{"formula": "Zn3MoS4", "sg": "P-42m", "xc": "HSE06", "theoretical band-gap energy [eV]": 1.23}
{"formula": "HfZrRu4Si2", "sg": "P4/mmm", "xc": "TASK", "theoretical band-gap energy [eV]": 0.30}
{"formula": "CsMgBi", "sg": "P4/nmm", "xc": "G0W0 with spin-orbit coupling", "theoretical band-gap energy [eV]": 0.90}
{"formula": "ThHf2O6", "sg": "C2/m", "xc": "HSE06", "theoretical band-gap energy [eV]": 6.70}
{"formula": "Be1 Mg1 N4 P1 Y1", "sg": "I-4", "xc": "HSE06", "theoretical band-gap energy [eV]": 4.73}
{"formula": "X2-lutetium monosilicate", "sg": "C2/c", "xc": "HSE06", "theoretical band-gap energy [eV]": 6.21, "expt.": "optical gap = 6.6 eV (8 K)"}
{"formula": "Rb3Mg3CH3Br8", "sg": "Pnma", "xc": "HSE06", "theoretical band-gap energy [eV]": 4.72}
{"formula": "alpha-bismuth tetratitanate", "xc": "HSE06", "theoretical band-gap energy [eV]": 3.60, "expt.": "optical gap = 3.24 eV (monoclinic, powder, UV-Vis diffuse reflectance)"}
{"formula": "Ni6 O8 Pt1", "sg": "Fm-3m", "xc": "r2SCAN", "theoretical band-gap energy [eV]": 2.32}
{"formula": "B2 Hf1 Mg1 O6", "sg": "R-3", "xc": "HSE06", "theoretical band-gap energy [eV]": 6.79}
{"formula": "Fe1 N1 Zr3", "sg": "Cmcm", "xc": "r2SCAN", "theoretical band-gap energy [eV]": 0.00}
{"formula": "Ag20 Bi3 F32 Tc1", "sg": "I-4", "xc": "HSE06", "theoretical band-gap energy [eV]": 2.55}
{"formula": "Na8Mg9Al6SiP16", "sg": "P1", "xc": "HSEsol", "theoretical band-gap energy [eV]": 2.35}
{"formula": "Ba2 F13 K1 Li1 N3 Th4", "sg": "Cmmm", "xc": "HSE06", "theoretical band-gap energy [eV]": 4.63}
{"formula": "As1 Ni1 Sc1", "sg": "Pnma", "xc": "HSE06", "theoretical band-gap energy [eV]": 0.00}
{"formula": "O28 Si8 Tc1 Y7", "sg": "P1", "xc": "r2SCAN", "theoretical band-gap energy [eV]": 1.50}
{"formula": "Ga4 Se7 Sr1", "sg": "Pmn21", "xc": "DD-RSH-CAM with spin-orbit coupling", "theoretical band-gap energy [eV]": 3.19}
{"formula": "F8 Ni1 Ti1", "sg": "C2/m", "xc": "HSE06", "theoretical band-gap energy [eV]": 2.25}
{"formula": "Cs2 Ga1 S2 Se3 Ta1", "sg": "C2", "xc": "DD-r2SCANH with spin-orbit coupling", "theoretical band-gap energy [eV]": 1.81}
{"formula": "K2 O4 Zr1", "sg": "P-1", "xc": "HSE06", "theoretical band-gap energy [eV]": 5.34}
{"formula": "Mg3 O11 Si4", "sg": "Pmma", "xc": "r2SCAN", "theoretical band-gap energy [eV]": 4.51}
{"formula": "Be1 Cu12 Hg5 S6 Se18 Sn6", "sg": "P1", "xc": "r2SCANh", "theoretical band-gap energy [eV]": 0.48}
{"formula": "ZnCN2 (zinc carbodiimide)", "sg": "I-42d", "xc": "HSE06", "theoretical band-gap energy [eV]": 4.85, "expt.": "band gap = 4.32 eV (indirect gap)"}
{"formula": "Al3 P1 Se3", "sg": "Pmm2", "xc": "HSE06", "theoretical band-gap energy [eV]": 1.94}
{"formula": "CsCuTiSeS2", "sg": "Cmcm", "xc": "r2SCAN+rVV10", "theoretical band-gap energy [eV]": 0.00}
{"formula": "BaCaTe2", "sg": "R-3m", "xc": "HSE06", "theoretical band-gap energy [eV]": 2.15}
{"formula": "Ba9 Ge4 O1", "sg": "I4/m", "xc": "HSE06", "theoretical band-gap energy [eV]": 0.43}
{"formula": "MgSc7In8Te16", "sg": "C2/m", "xc": "r2SCAN", "theoretical band-gap energy [eV]": 0.00}
{"formula": "As1 Ga1 Si2", "sg": "Pmn21", "xc": "G0W0 with spin-orbit coupling", "theoretical band-gap energy [eV]": 1.50}
{"formula": "RhSn12Ge2AsO32", "sg": "Fmmm", "xc": "HSE06", "theoretical band-gap energy [eV]": 1.76}
{"formula": "As4O6 (arsenious oxide)", "sg": "I-43m", "xc": "HSE06", "theoretical band-gap energy [eV]": 4.35, "expt.": "As4O6 (phase not stated): band gap = 4.0 eV"}
{"formula": "Fe3Se4 (triiron tetraselenide)", "sg": "Fd-3m", "xc": "r2SCAN", "theoretical band-gap energy [eV]": 0.00, "expt.": "Fe3Se4 (C2/m): band gap = 0 eV (metallic, no gap)"}